Calculations on LuAlO3 in R3c with SevenNet-0 (machine-learned potential) yield a formation energy of -3.35 eV per atom.
With PET-MAD-S 1.6 (machine-learned potential), we obtain for orthorhombic ordered Ge$_{1.5}$Si$_{1.5}$N$_{4}$ in Imm2, no. 44 a formation energy of -0.58 eV per atom.
Calculations on orthorhombic TiHf$_{2}$NbO$_{8}$ (titanium hafnium niobium oxide) in Pmmm, no. 47 with SCAN (remark: doubtful: it includes the strain energy of another functional's geometry) yield a formation energy of -3.42 eV per atom.
With PBEsol, we obtain for HfTiO4 in P21 a formation energy of -3.35 eV per atom. Experimentally, HfTiO4 (orthorhombic alpha-PbO2 type, disordered, Pbcn) has a formation enthalpy of -2034 kJ/mol (powder, 298 K, oxide-melt solution calorimetry with tabulated oxide enthalpies).
With PBEsol, we obtain for trigonal Hg$_{2}$MgS$_{2}$Se in P3m1, no. 156 a formation energy of -0.56 eV per atom.
With PBE, we obtain for orthorhombic NbTiSi$_{2}$ (niobium titanium silicide) in Cmmm, no. 65 a formation energy of -0.43 eV per atom.
With optB88-vdW, we obtain for orthorhombic lanthanum monosilicide in Cmcm, no. 63 (remark: doubtful: it includes the strain energy of another functional's geometry) a formation energy of -0.72 eV per atom. As measured, LaSi (Pnma) has a formation enthalpy of -130 kJ/mol (298 K).
Calculations on tetragonal CdZnCrO$_{4}$ (cadmium zinc chromium oxide) in P4$_{3}$22, no. 95 with PBE+U yield a formation energy of -1.71 eV per atom.
With r²SCAN, we obtain for monoclinic ordered RuGe$_{0.125}$Si$_{0.875}$ in Cm, no. 8 (remark: doubtful: it includes the strain energy of another functional's geometry) a formation energy of -0.53 eV per atom.
With MS2, we obtain for SnReS2Se2 in P2/m (remark: doubtful: it includes the strain energy of another functional's geometry) a formation energy of -0.19 eV per atom.
With PBEsol, we obtain for Y5Pt2Bi in I4/mcm a formation energy of -0.94 eV per atom.
Calculations on PtCu4Al5 in C2/m with LDA (remark: doubtful: it includes the strain energy of another functional's geometry) yield a formation energy of -0.39 eV per atom.